Computed values

| formula | symmetry | case | functional | calculated band gap [eV] | experiment |
|---|---|---|---|---|---|
| ZnLa2BaSe5 | Pnma, no. 62 | - | r2SCAN+rVV10 | 1.90 | - |
| Ag20Ge10OS20 | P-1 | - | HSE | 1.46 | - |
| Be3Ac4O9 | R3, no. 146 | - | HSE | 5.42 | - |
| Zr5As4 | P6_3/mcm, no. 193 | - | r²SCAN | 0.00 | - |
| HfBaSeS2 | Pnma, no. 62 | - | r²SCAN | 1.34 | - |
| ZnMgSi2N4 | Pc, no. 7 | start: r²SCAN | GW (G0W0 from r2SCAN) | 5.50 | - |
| GaScO3 | P6_3cm, no. 185 | - | HSE | 4.95 | - |
| CuScTi2N4 | P-3m1 | - | HSE | 1.70 | - |
| Ga2AsTe | P-3m1 | - | HSE | 0.92 | - |
| AlSeF7 | P-1, no. 2 | - | r2SCAN+rVV10 | 5.80 | - |
| Al3Rb6H4F11 | Pmmm, no. 47 | - | r²SCAN | 4.16 | - |
| Zr12Li23N23 | P31m, no. 157 | - | HSE | 1.60 | - |
| CuZn2ScO4 | P-3m1 | - | DD-r2SCANH with spin-orbit coupling | 3.46 | - |
| Hg3Te2Se | Imm2 | - | r2SCAN+rVV10 | 0.00 | - |
| Ni3S8 | R-3, no. 148 | - | r²SCAN | 0.00 | - |
| Cu3ReAs2Se2 | Cmm2, no. 35 | - | r²SCAN | 0.13 | - |
| LaMn3IO24Se7 | P1, no. 1 | - | HSE | 2.44 | - |
| InAl4N5 | Cc | - | HSE | 4.13 | Al0.8In0.2N (alloy, P63mc): band gap 4.24 eV (film, along c, 300 K, spectroscopic ellipsometry) |
| Zn3LaAs3 | Cm, no. 8 | - | r²SCAN | 0.00 | - |
| V2NpO6 | C2/m, no. 12 | - | HSE | 2.65 | - |
| PtK2 | I4/mcm, no. 140 | - | r2SCAN+rVV10 | 0.00 | - |
| Al3Zr11CsSb2 | P4/mmm, no. 123 | - | r²SCAN | 0.00 | - |
| ZnBeRb2P2 | Pmma, no. 51 | - | HSE | 1.29 | - |
| Al7Zn16Ag7Tl2Te32 | Cmm2, no. 35 | - | HSEsol | 0.91 | - |
| Ta2ZnO6 | Pbcn, no. 60 | - | DD-r2SCANH with spin-orbit coupling | 6.20 | band gap 4.36 eV |
| alpha-Co2P2O7 | - | - | r2SCAN+U | 3.53 | - |
| Li6HfZr2N6 | P-31m | - | HSE | 2.81 | - |
| PbTi2O | P6_3/mmc, no. 194 | - | r²SCAN | 0.00 | - |
| Ag2MgSn2Cl8 | Pnn2 | - | an optimally tuned hybrid with spin-orbit coupling | 4.18 | - |
| HfNCl | R-3m | - | HSE | 3.20 | band gap 3.5 eV (β, indirect, approximate) |
| Hf3Ba8Sb4O24 | Cmmm, no. 65 | - | HSE | 4.86 | - |
| AuRuHf2 | P4/nmm, no. 129 | - | r²SCAN | 0.00 | - |